Al<sub>4</sub>AgCo<sub>3</sub> (Im-3m, No. 229)
functional: EAM (force field)
atomic volume: 14.2 Å³ per atom

PtSn<sub>2</sub>ZrSe<sub>8</sub> (P2/m, No. 10)
functional: rev-vdW-DF2
atomic volume: 25.3 Å³ per atom

Sc3Pd2Al3Ga (P-6)
functional: r2SCAN
atomic volume: 17.7 Å³ per atom

rutile-type palladium(II) fluoride (P4<sub>2</sub>/mnm, No. 136), starting from orthorhombic Pnnm
functional: PBEsol
atomic volume: 13.5 Å³ per atom
measured: volume 13.87 Å³/atom (diffraction)

tetragonal dichromium boride
functional: r2SCAN
atomic volume: 9.2 Å³ per atom
measured: volume 9.67 Å³/atom (diffraction)

ordered Zr<sub>0.375</sub>Ti<sub>0.625</sub>Si (Pm, No. 6)
functional: r2SCAN
atomic volume: 15.9 Å³ per atom

Al2Ga2S5Se (C2), +1.5% biaxial strain in the (001) plane
functional: r2SCAN
atomic volume: 18.6 Å³ per atom

Mo<sub>3</sub>TiS<sub>2</sub>Te<sub>6</sub> (P3m1, No. 156)
functional: rev-vdW-DF2
atomic volume: 23.5 Å³ per atom

AgPdZrMg (F-43m, No. 216)
functional: vdW-DF-cx
atomic volume: 17.9 Å³ per atom

FePd3Ni4 (Immm)
functional: EAM (force field)
atomic volume: 12.7 Å³ per atom

InCu<sub>7</sub> (Fm-3m, No. 225)
functional: r2SCAN
atomic volume: 12.7 Å³ per atom

Ga<sub>5</sub>In<sub>2</sub>PSb<sub>6</sub> (R3m, No. 160), under an applied pressure of 1.5 GPa
functional: PET-OMAD-S (machine-learned potential)
atomic volume: 28.1 Å³ per atom